First-principles data

r2SCAN meta-GGA predicts that a monoclinic Mg₅CrS₆(131) slab (C2/m, #12) (Mg₅CrS₆-terminated, with Mg₅CrS₆ beneath, from the bulk band edges) has an ionization potential of 3.6 eV. r²SCAN with HSE06 band edges gives Al vacancy in K2LiAlH6 (R-3m) (site 3b at 0 0 0.5, in equilibrium with the phases into which the crystal would decompose) (remark: further charges may be stable) an energy of formation for net charge 0 with the electron chemical potential at the VBM of 4.08 eV. r²SCAN+rVV10 gives the (001) surface of CaY4Bi5 (Immm) (ending in half a plane of CaBi over Y) an outward relaxation of surface Ca atoms relative to the slab center of -0.14 angstrom and an outward relaxation of surface Bi atoms relative to the slab center of 0.02 angstrom. r2SCAN meta-GGA gives a neutral Mg monovacancy in C14 Laves phase MgZn₂ (μ_Mg at the Mg-rich limit) a defect formation energy (no ionic relaxation) of 1.15 eV. r²SCAN+rVV10 gives monoclinic Bi₂Te₃ (C2/m, #12) a χ (monolayer) of 4.10 eV, a layer thickness z_max − z_min from atomic coordinates of 6.63 angstrom, a center-to-center distance between adjacent layers in the bulk of 7.64 angstrom and a shortest interatomic distance between layers of 3.77 angstrom. r2SCAN meta-GGA predicts that an orthorhombic MgAlBO₄(100) slab (Pnma, #62) (Mg-terminated, with 2 O beneath) has an outward relaxation of surface Mg atoms relative to the slab center of -0.46 angstrom. r2SCAN meta-GGA gives a monoclinic CdSbS₂Br(100) slab (C2/m, #12) (Sb-terminated, with S beneath, from the bulk band edges) an E_vac − E_CBM of 3.7 eV. HSE06 hybrid DFT gives an oxygen divacancy in rutile GeO₂ (P4₂/mnm, #136) a total magnetization for charge state q = +2 of 0 Bohr magnetons, a total magnetization for charge state q = +1 of 1 Bohr magnetons and a total magnetization for charge state q = 0 of 0 Bohr magnetons. HSE06 hybrid DFT gives Ge substituting for Zr paired with Sc substituting for Zr in monoclinic ZrO₂ (remark: the host may rearrange around Ge_Zr–Sc_Zr(+1)) a charge-state transition level (+1/0) referenced to the VBM of 0.44 eV and a charge-state transition level (+1/0) under the CBM of 4.77 eV. r²SCAN with HSE06 band edges predicts that Ni substituting for Ga in orthorhombic CaGa₂O₄ (Pna2₁, #33) (at (0.15, 0.24, 0.35) on Wyckoff site 4a, growth optimized to form this defect) (remark: further charges may be stable) has a defect formation energy at mid-gap of 1.15 eV. r²SCAN+rVV10 gives trigonal Ce₂NiSiI₂ (P3m1, #156) a first-neighbor distance r(Ni–Si) of 2.42 angstrom, a first-neighbor distance r(Ce–Ni) of 3.02 angstrom, a first-neighbor distance r(Ce–Si) of 3.02 angstrom and a first-neighbor distance r(Ce–I) of 3.25 angstrom. r2SCAN meta-GGA predicts that a cubic Ba₂TiIrO₆(100) slab (Fm3̄m, #225) (TiIrO₄-terminated, with Ba₂O₂ beneath) has a work function Φ of 5.2 eV. r²SCAN+rVV10 gives an orthorhombic In₂Te₃(010) slab (Imm2, #44) (terminated by half a layer of Te, with Te and In beneath, from the bulk band edges) an E_vac − E_CBM of 4.7 eV. r2SCAN meta-GGA gives the (110) surface of TbCu4Ag (F-43m) (ending in 2 Cu over TbCu2Ag and, on the other side, ending in TbCu2Ag over 2 Cu) an average surface energy of 1.63 J m⁻² and a mean surface stress (f_xx + f_yy)/2 (tension positive) of 1.0 N/m. r2SCAN meta-GGA predicts that a monoclinic Ba₃BiRuIrO₉(010) slab (Cc, #9) (terminated by half a layer of Ba₂Bi₂O₂, with 4 O beneath, from the bulk band edges) has an ionization potential of 3.1 eV. HSE06 hybrid DFT predicts that a triclinic C₈H₈DyNO₉(100) slab (P1̄, #2) (terminated by H (out of HO), with H, H, O (out of HO) and CH beneath, from the bulk band edges) (remark: 4f levels left out) has an ionization potential of 6.2 eV. r²SCAN with HSE06 band edges predicts that F substituting for Se in chalcopyrite AgAlSe₂ (I4̄2d, #122) has an emission FWHM at 300 K for hole capture in charge state -1 of 0.37 eV. r2SCAN meta-GGA predicts that an orthorhombic CoPd₅(010) slab (Cmmm, #65) (terminated by 2 Pd, with CoPd beneath) has an outward relaxation of surface Pd atoms relative to the slab center of -0.02 angstrom. r²SCAN with HSE06 band edges gives Tm substituting for Hg in tetragonal AgCuHgGeS₄ (I4̄, #82) (growth conditions most conducive to defect formation) a defect formation energy at mid-gap of 0.80 eV. r²SCAN with HSE06 band edges gives a Mg monovacancy in cubic Mg₆TiO₈ (Fm3̄m, #225) a no. of unpaired e⁻ (charge -1) of 1 and a no. of unpaired e⁻ (charge -2) of 0.00. r2SCAN meta-GGA gives a trigonal La₂Pd₄InGa(0001) slab (P3̄m1, #164) (Pd-terminated, with In beneath) a work function Φ of 4.2 eV. r2SCAN meta-GGA predicts that an orthorhombic CaPdAl(100) slab (Pbcm, #57) (Ca-terminated, with Pd beneath) has a mean of the two principal surface stresses (tension positive) of 1.3 N/m. r2SCAN meta-GGA gives the (001) surface of TiBi2 (Fddd) (ending in half a plane of Bi over Bi) a work function Φ of 4.5 eV. DD-RSH-CAM predicts that Si on Al's site in Sr3Al3Ge2SbO14 (P321) has a charge-state transition level (+1/-1) referenced to the VBM of 6.25 eV and a charge-state transition level (+1/-1) under the CBM of 1.35 eV. r²SCAN+rVV10 gives a trigonal AgC₂N₃(101̄0) slab (P3₁21, #152) (N-terminated, with C, half a layer of C₂N₂, N, Ag and N beneath) an outward relaxation of surface N atoms relative to the slab center of -0.02 angstrom. r2SCAN meta-GGA gives the (01-12) surface of Mg2CoCr3S8 (R-3m) (ending in half a plane of Cr over 2 S) an outward relaxation of surface Cr atoms relative to the slab center of -0.68 angstrom. r²SCAN with HSE06 band edges predicts that a Ca monovacancy in monoclinic SrCa₅S₆ (C2/m, #12) (4g (0, 0.33, 0), in the defect's most favourable growth limit) has an energy of formation for net charge +4 with the electron chemical potential at the VBM of 1.99 eV, an energy of formation for net charge +3 with the electron chemical potential at the VBM of 1.89 eV, an energy of formation for net charge +2 with the electron chemical potential at the VBM of 1.64 eV, an energy of formation for net charge 0 with the electron chemical potential at the VBM of 3.21 eV, an energy of formation for net charge -1 with the electron chemical potential at the VBM of 3.58 eV and an energy of formation for net charge -2 with the electron chemical potential at the VBM of 4.43 eV. r2SCAN meta-GGA predicts that the (010) surface of Ba3CaO4 (Amm2) (ending in half a plane of Ba over O, from the bulk band edges) has an E_vac − E_CBM of 0.0 eV. r²SCAN with HSE06 band edges predicts that Ba substituting for Au in monoclinic AuInS (P2₁/c, #14) (growth conditions most conducive to defect formation) (remark: further charges may be stable) has a defect formation energy at mid-gap of 3.54 eV. r²SCAN+rVV10 with HSE06 band edges predicts that Cl substituting for S in monoclinic Ba₃Sb₂S₇ (C2/c, #15) (8f site, fractional coordinates 0.25, 0.1, 0.63) (remark: further charges may be stable) has a zero-phonon line for hole capture in charge state 0 of 1.46 eV, a Franck-Condon shift d_FC for capture of a hole by a center of charge 0 of 0.67 eV, a mean energy of the phonons coupled to hole capture by a centre of charge 0 of 18 meV, a lower bound on the Huang–Rhys factor S for hole capture in charge state 0 of 37.2, a classical hole capture barrier (q = 0) of 0.24 eV and a PL peak position for radiative hole capture by the 0 charge state of 0.79 eV. r²SCAN+rVV10 predicts that a cubic AlSb(110) slab (F4̄3m, #216) (AlSb-terminated, with AlSb beneath, from the bulk band edges) has an ionization potential of 5.1 eV. In experiments on it, the ionisation energy is 5.22 eV ((110) face). r2SCAN meta-GGA gives the (11-20) surface of MgZn4O5 (P3m1) (ending in MgZn4O5 over MgZn4O5) an E_surf of 1.2 J m⁻².